| compound | symmetry | case | method | remark | result | experiment |
|---|---|---|---|---|---|---|
| LiCrS2 | C2/m, #12 | under an applied pressure of 3 GPa | mBJ | - | largest spin moment on one atom 2.684 μB | LiCrS2 (P-3m1) at ambient pressure: ordered moment 2.26 μB (for Cr, by neutron scattering) |
| Cs4KCuO2Te | P4/mmm, #123 | - | DD-r2SCANH | - | theoretical band gap 3.0 eV | - |
| Fe3Ir3Co8 | Cmmm | -3% uniaxial strain along [010] | GGA-PBEsol | - | theoretical band gap 0.0 eV | - |
| Cr3GaC2 | P63/mmc, #194 | [11-20] axis strained uniaxially by +1% | PET-OMat-S (machine-learned potential) | - | energy relative to the unstrained cell 0.847 meV/atom; uniaxial stress, positive in tension 2.575 GPa | - |
| MnCoIn | I4mm, #107 | - | r²SCAN | - | volume 15 Å³/atom | - |
| CoCu2 | P-3m1 | +3% biaxial strain in the (0001) plane | PET-OMat-S (machine-learned potential) | - | energy relative to the unstrained cell 19.35 meV/atom; mean in-plane stress, positive in tension 8.366 GPa | - |
| W2Co2NiRh | C2, #5 | biaxially strained by +1.6% in the (001) plane | HSE | - | volume 13 Å³/atom | - |
| In2Ga2As3Sb | Fmm2 | - | SevenNet-0 (machine-learned potential) | - | volume 28 Å³/atom | - |
| Na2IrBr6 | Fm-3m, #225 | - | r²SCAN | - | density of states within about 0.2 eV of the Fermi level 0.794 states/eV per atom | - |
| RbOsOBr4 | C2/m, #12 | - | rev-vdW-DF2 | - | formation energy -1.0 eV/atom | - |
| CdB2O4 | I4/m, #87 | - | GGA-PBEsol | without LO-TO splitting | highest zone-center phonon 1198 cm-1 | - |
| Hf2MoPt | P4/mmm, #123 | - | BEEF-vdW | - | density of states within about 0.2 eV of the Fermi level 0.703 states/eV per atom; mean Fermi velocity 4.051 10⁵ m/s; shear modulus (Hill average) 67.35 GPa; Young's modulus (Hill average) 178.6 GPa; elastic constant C11 265.1 GPa; elastic constant C12 139.3 GPa | - |
| Co6BGa2 | P-62m, #189 | ferromagnetic order | AM05 | doubtful: it includes the strain energy of another functional's geometry | formation energy -0.2 eV/atom | - |
| Nb2Co2SiGe | P-4m2, #115 | - | HSE | - | lattice constant a 3.960 Å; lattice constant c 5.600 Å; density 7.648 g/cm³; mean distance to the nearest neighbour 2.420 Å; shortest distance from Co to its first shell of neighbours 2.409 Å; longest distance from Co to its first shell of neighbours 2.440 Å | - |
| FePtAgCu | I-4m2, #119 | - | GGA-PBEsol | - | density 12.77 g/cm³; mean distance to the nearest neighbour 2.652 Å; lattice constant a 3.920 Å; lattice constant c 7.147 Å; mean distance from the Ag site to its 12 nearest neighbours 2.692 Å | - |
| C10H10I2N2Pd | C2/m, #12 | - | HSE | doubtful | electron effective mass 0.81 m_e | - |